{"formula": "rock-salt LaS", "xc": "r2SCAN+rVV10", "volume [A^3/atom]": 25, "lab value": "volume = 24.24 Å³/atom (diffraction)"}
{"formula": "C15 ScAl2", "sg": "Fd-3m", "xc": "r2SCAN", "volume [A^3/atom]": 18}
{"formula": "Li47TcO23N", "sg": "Pm", "xc": "r2SCAN", "volume [A^3/atom]": 8}
{"formula": "Ti4C3Bi", "sg": "P21/m", "xc": "r2SCAN", "volume [A^3/atom]": 15}
{"formula": "BaZr2CAs2", "sg": "P4/mmm", "xc": "r2SCAN", "volume [A^3/atom]": 23}
{"formula": "WCo6Al", "sg": "Fm-3m", "xc": "r2SCAN", "volume [A^3/atom]": 11}
{"formula": "NaHfIr4AlSi2", "sg": "P4/mmm", "xc": "r2SCAN", "volume [A^3/atom]": 16}
{"formula": "RbCuSe", "sg": "Pnma", "xc": "r2SCAN+rVV10", "volume [A^3/atom]": 27}